Calculated properties

## indium monoiodide (Cmcm, No. 63), Te-for-I substitution (Te_I), 1 in 12
rev-vdW-DF2 results
a: 4.855 angstrom
unit-cell edge length b: 12.77 angstrom
c: 4.618 angstrom
average of the 5 shortest interatomic distances from the doping site: 3.158 angstrom
relative change in volume per atom: -3.369 %

## ordered Cd₀.₅Zn₀.₅S₀.₅Se₀.₅ (112̄0) (P3m1, No. 156), 4.0 Å film
PBE0@PBE results
electron affinity: 2.93 eV

## P-aurous bromide
PBE+D3(BJ) results
hole conductivity effective mass (directional harmonic mean): 0.690 m₀

## ordered Cd₀.₅Hg₀.₅Te (112̄0) (R3m, No. 160), 7.0 Å film
DFT (PBE) results
surface energy: 0.17 J/m2

## ScCuOTe (Pmm2), neutral Cu interstitial, 32-atom cell, from the pure elements
PET-OMat-S (machine-learned potential) results
E_form: 0.82 eV

## GeSi₂ (001) (C2/m, No. 12), 4.5 Å film, hydrogen-capped
DFT (LDA) results
VBM depth below vacuum: 4.89 eV

## CuO (P42/mmc), neutral O vacancy, 32-atom cell
DFT (PBE) results
average outward displacement of the defect's nearest neighbors: -0.150 angstrom
maximum host-atom displacement: 0.153 angstrom

## rhombohedral lanthanum gallium oxide (112̄0) (R3̄c, No. 167), 8.4 Å film
DFT (PBE) results
electron affinity: 3.49 eV

## zincblende yttrium(III) nitride, neutral vacancy on the N sublattice (V_N), 32-atom cell
DFT (PBE) results
total spin moment per cell: 0.999 μ_B
maximum local spin moment: 0.063 μ_B

## MnCoSn₂ (110) (Fm3̄m, No. 225), 4.4 Å film
DFT (PBEsol) results
remark: not the ground state
work function φ: 4.59 eV

## α-magnesium dihydride (001), 9.0 Å film
hybrid DFT (HSE06) results
calculated E_g: 4.51 eV

## Zr4CN3 (C2/m), S substituting for N (site 2 of 2), 8.33% S
DFT (PBEsol) results
remark: doubtful: the average over energy may be far from the value at the Fermi level itself, and can even change the other way
density of states within about 0.4 eV of the Fermi energy: 0.279 states/eV per atom

## Ge2SiN4 (P21/m), (010) surface, 7.6 Å film
DFT (PBE) results
surface energy: 2.14 J/m2

## IrWO5 (Amm2), (010) surface, 7.8 Å film
DFT (PBE) results
remark: doubtful: it includes the strain energy of another functional's geometry
surface energy: 0.53 J/m2

## ordered Ge₀.₄Si₀.₆ (001) (C2/m, No. 12), 10.6 Å film, hydrogen-capped
DFT (PBEsol) results
VBM depth below vacuum: 4.72 eV

## β-cristobalite silicon(IV) oxide (110) (I4̄2d, No. 122), 8.8 Å film
HSEsol results
calculated lowest direct bandgap: 5.412 eV
expt.: bulk SiO2 (P42/mnm): optical gap = 8.75 eV (single crystal, 290 K, optical absorption threshold)

## Ga₅AlSb₂As₄ (P1, No. 1)
DFT (r2SCAN) results
average bond length from As to its 4 closest atoms: 2.477 angstrom

## SrBiO₂Cl (100) (Cmcm, No. 63), 8.5 Å film
DFT (r2SCAN) results
electron affinity: 3.93 eV

## ordered Zr₀.₂₅Ti₁.₇₅N (010) (Amm2, No. 38), 3.5 Å film
DFT (r2SCAN) results
surface energy: 2.43 J/m2

## GeSiO4 (C2221), neutral O vacancy (site 2 of 2), 24-atom cell, from the pure elements
DFT (PBEsol) results
remark: doubtful: it includes the strain energy of another functional's geometry
E_form: 3.92 eV

## tungsten monophosphide (112̄0) (P6̄m2, No. 187), 11.2 Å film
rVV10 results
density of states within about 0.2 eV of the Fermi energy: 0.566 states/eV per atom

## Sn₂GeZnO₄ (Pm, No. 6), 2D sheet, 2 layers
vdW-DF-cx results
calculated lowest direct bandgap: 1.438 eV

## NbRu₂Al (P4/mmm, No. 123)
DFT (LDA) results
density of states within about 0.2 eV of the Fermi energy: 0.302 states/eV per atom
average Fermi velocity: 4.530 10⁵ m/s

## indium monoantimonide-I (110), 9.4 Å film
revPBE results
VBM depth below vacuum: 4.50 eV
expt.: ionisation energy = 4.77 eV (single crystal, (110) face, photoelectric threshold)

## hexagonal dipalladium silicide (101̄0), 22.2 Å film
PET-OMat-S (machine-learned potential) results
surface energy: 1.37 J/m2

## LaScNb₂O₈ (I4̄, No. 82), neutral O self-interstitial (Oᵢ), 24-atom cell, from the pure elements
SevenNet-0+D3(BJ) (machine-learned potential) results
E_form: 2.39 eV

## LaSbTe (100) (P4/nmm, No. 129), 6.6 Å film
MACE-MPA-0 (machine-learned potential) results
surface energy: 0.83 J/m2

## NbRu₂Ir (P4/mmm, No. 123), neutral vacancy on the Ru sublattice (V_Ru), 32-atom cell
DFT (PBEsol) results
density of states within about 0.4 eV of the Fermi energy: 0.912 states/eV per atom

## MoIr (R3̄m, No. 166), neutral H interstitial (Hᵢ), 32-atom cell
DFT (PBEsol) results
maximum host-atom displacement: 0.048 angstrom

## L11 PtPd (112̄0), 8.2 Å film
DFT (PBE) results
calculated E_g: 0.00 eV

## baddeleyite-type hafnium dioxide (001), 10.3 Å film
DFT (r2SCAN) results
VBM depth below vacuum: 7.41 eV

## antimony(III) selenide (Pnma, No. 62), 2D sheet, 2 layers
PBE+D3(BJ) results
VBM depth below vacuum: 4.97 eV
expt.: Sb2Se3 (orthorhombic, Pbnm setting, Pnma): ionisation energy = 5.13 eV ((100) face, XPS valence band edge and secondary electron cut-off)